First-principles data

Within PBEsol, SrMnSb2 in P4/nmm (-0.75% biaxial strain in the (001) plane) is found to have an atomic volume of 26.2 Å^3/atom.
Within PBEsol, MnFe2 in Fmmm (+1.6% biaxial strain in the (001) plane) is found to have an atomic volume of 10.9 Å^3/atom.
Within r2SCAN, KCaSn2O6 in Cmmm is found to have an atomic volume of 13.2 Å^3/atom.
Within r2SCAN, Ti3Rh6Fe2Ir in C2/m (remark: doubtful) is found to have an atomic volume of 14.0 Å^3/atom.
C20H8N2S4 in P2_1/c was studied in rVV10, where its atomic volume equals 11.5 Å^3/atom. Experimentally, it has a volume of 11.75 Å³/atom (173 K, diffraction).
Ti5Ta in P-62m was studied in r²SCAN+SOC, where its atomic volume equals 17.5 Å^3/atom.
Within PBEsol, Au3Cd in I4/mmm (+2% uniaxial strain along [110]) is found to have an atomic volume of 17.6 Å^3/atom. Experiment gives unstrained Au3Cd (P4/mmm) a volume of 17.46 Å³/atom (diffraction).
Within PET-MAD-S 1.6 (machine-learned potential), Pb2CdSnSe4 in P3m1 is found to have an atomic volume of 35.8 Å^3/atom.
alpha-WCl6 (at 3 GPa) was studied in rev-vdW-DF2, where its atomic volume equals 21.9 Å^3/atom. In the lab, WCl6 (R-3) at ambient pressure shows a volume of 25.50 Å³/atom (diffraction).
Within HSE06+D3, C2H6N4Se2 in P2_1/c (at 1.5 GPa) is found to have an atomic volume of 10.6 Å^3/atom.
Within AM05, MnPdP in P-62m (spins parallel) is found to have an atomic volume of 13.2 Å^3/atom.
TiW2Al6 in C222 (at 6 GPa) was studied in EAM (force field), where its atomic volume equals 16.3 Å^3/atom.